Pt2BeGe in Fm-3m by SevenNet-0 (machine-learned potential) => volume 14.1 Å³ per atom
In1 N2 Sc1 in R-3m, -1.6% (0001) biaxial strain by PET-OMat-S+D3(BJ) (machine-learned potential) => energy relative to the unstrained cell 8.079 meV/atom, mean in-plane stress, positive in tension -6.968 GPa
Co4 Ni3 W1 in P-4m2 by PBEsol => formation energy -0.01 eV per atom
RhCoCuNi in Pmm2, Pmm2 order with 100% unlike pairs by PBE => lattice constant a 2.564 Å, lattice constant b 4.213 Å, lattice constant c 4.505 Å, density 9.696 g/cm³, mean distance to the nearest neighbour 2.533 Å
B2 AlIr in Pm-3m by PBEsol => density 13.62 g/cm³, mean distance to the nearest neighbour 2.589 Å, lattice constant a 2.989 Å, mean distance from the Ir site to its 8 nearest neighbours 2.589 Å; vs expt.: density = 13.709 g/cm³ (X-ray), a = 2.988 Å (polycrystal, X-ray diffraction)
one-dimensional long-period superstructure PdCu3 in P4/mmm by LDA => density of states within about 0.4 eV of the Fermi level 0.278 states/eV per atom
HfVTi2O8 in Cmmm, on the lattice of HfNbTi2O8 by PBEsol => largest spin moment on one atom 0.884 μB
Br1 F4 K1 in I4/mcm by PBEsol (remark: without LO-TO splitting) => highest zone-center phonon 511 cm⁻¹; vs expt.: highest zone-centre phonon = 530 cm⁻¹ (Raman spectroscopy)
Nb1 Se5 Ta1 in Amm2, under 0.5 GPa by PBEsol => lattice constant a 4.948 Å, lattice constant b 5.096 Å, lattice constant c 15.20 Å, density 5.795 g/cm³, mean distance to the nearest neighbour 2.486 Å, shortest distance from Se to its first shell of neighbours 2.451 Å
NiCu2Zn in P4/mmm by PBEsol => density of states within about 0.2 eV of the Fermi level 0.280 states/eV per atom, mean Fermi velocity 6.338 10⁵ m/s, Drude plasma energy (mean over directions) 5.877 eV, Drude plasma energy (in the basal plane) 6.488 eV, Drude plasma energy (along c) 4.408 eV, resistivity times mean free path, ρλ (mean over directions) 11.37 10⁻¹⁶ Ω m²
Hf1 O8 Ti1 Zr2 in C222, uniaxial [001] strain of +0.8% by r2SCAN => volume 13.5 Å³ per atom
In5P4As in Imm2 by PET-OMat-S+D3(BJ) (machine-learned potential) => shear modulus (Hill average) 29.48 GPa, Young's modulus (Hill average) 76.30 GPa